Compound & Symmetry & Functional & Remark & Average volume per atom [A^3/atom] & experiment \\
\hline
IrSe2 & Pnma & PBE+D3 & - & 19.5 & volume = 19.35 Å³/atom (diffraction) \\
ThS (thorium monosulfide) & Fm-3m, No. 225 & OFR2 & - & 22.9 & volume = 22.93 Å³/atom (diffraction) \\
ferroelectric sodium nitrite & - & HSE06+D3 & - & 12.8 & volume = 13.92 Å³/atom (diffraction) \\
beta-MnS & F-43m & MS2 & - & 21.1 & volume = 21.95 Å³/atom (diffraction) \\
K₂Sn₂S₅ & C2/c, No. 15 & RPBE & - & 29.8 & - \\
ICl & P21/c & HSE & it relaxed far from the starting structure & 45.0 & volume = 35.72 Å³/atom (diffraction) \\
Yb₂CdS₄ & Fd-3m, No. 227 & vdW-DF2 & - & 26.9 & volume = 24.24 Å³/atom (diffraction) \\
HfMo2 & Fd-3m & rev-vdW-DF2 & - & 17.8 & volume = 18.13 Å³/atom (diffraction) \\
BaHgSe₂ & Pmc2₁, No. 26 & vdW-DF-cx & - & 30.5 & volume = 30.76 Å³/atom (153 K, diffraction) \\
tetragonal cesium superoxide & - & r²SCAN & - & 24.1 & volume = 24.55 Å³/atom (diffraction) \\
1T-chromium ditelluride & - & rVV10 & - & 26.8 & - \\
chalcopyrite ZnGeAs2 & I-42d & GGA-PBE & - & 23.5 & volume = 22.40 Å³/atom (diffraction) \\
Pb₂V₂O₅(SeO₃)₂ & P-1, No. 2 & PBE+D3 & - & 14.2 & volume = 14.04 Å³/atom (293 K, diffraction) \\
B2 RuGa & Pm-3m & vdW-DF3-opt2 & - & 13.6 & volume = 13.64 Å³/atom (diffraction) \\
D022 NbAl3 & I4/mmm & HSEsol & - & 15.5 & - \\
BiO(IO₃) (bismuth oxyiodate) & Pca2₁, No. 29 & AM05 & - & 14.9 & volume = 14.96 Å³/atom (296 K, diffraction) \\
HfRh3 & Pm-3m & r²SCAN+D4 & - & 14.9 & volume = 14.96 Å³/atom (diffraction) \\
Ni₂SiO₄ (nickel orthosilicate) & Fd-3m, No. 227 & B3LYP & - & 9.5 & volume = 9.30 Å³/atom (293 K, diffraction) \\
hexagonal MnPtGa & P6₃/mmc, No. 194 & AM05 & - & 14.3 & volume = 15.08 Å³/atom (diffraction) \\
RbBO₂ (rubidium metaborate) & R-3c, No. 167 & vdW-DF3-opt2 & - & 15.8 & volume = 16.12 Å³/atom (293 K, diffraction) \\
CsBa₂SnS₄Cl & P2₁/c, No. 14 & optB86b-vdW & - & 30.6 & volume = 30.44 Å³/atom (153 K, diffraction) \\
rock-salt potassium chloride & - & optB88-vdW & - & 30.5 & volume = 31.15 Å³/atom (diffraction) \\
γ-InSe & R3m & LDA & - & 27.8 & - \\
CeRhAs & Pnma, No. 62 & revTPSS & - & 19.0 & volume = 19.92 Å³/atom (diffraction) \\
LiNb3O8 & P21/c & B3LYP & - & 11.8 & volume = 11.40 Å³/atom (diffraction) \\
TlAgTe2 & I-4m2 & RPBE & - & 32.0 & volume = 29.23 Å³/atom (diffraction) \\
L12 PdCu3 & Pm-3m & rVV10 & - & 13.1 & volume = 12.56 Å³/atom (diffraction) \\
cubic silicon pyrophosphate & Pa-3, No. 205 & rVV10 & - & 11.5 & SiP2O7 (P21/c): volume = 11.01 Å³/atom (diffraction) \\
hexagonal Mn₅Si₃ & P6₃/mcm, No. 193 & r²SCAN0 & - & 15.1 & volume = 12.38 Å³/atom (diffraction) \\
jeppeite (K2Ti6O13) & C2/m & r²SCAN+D4 & - & 12.6 & volume = 12.73 Å³/atom (diffraction) \\
orthorhombic neodymium orthoferrite & - & vdW-DF-cx & - & 11.7 & volume = 11.82 Å³/atom (293 K, diffraction) \\
CsTi3Bi5 & P6/mmm & r²SCAN+rVV10 & - & 30.2 & - \\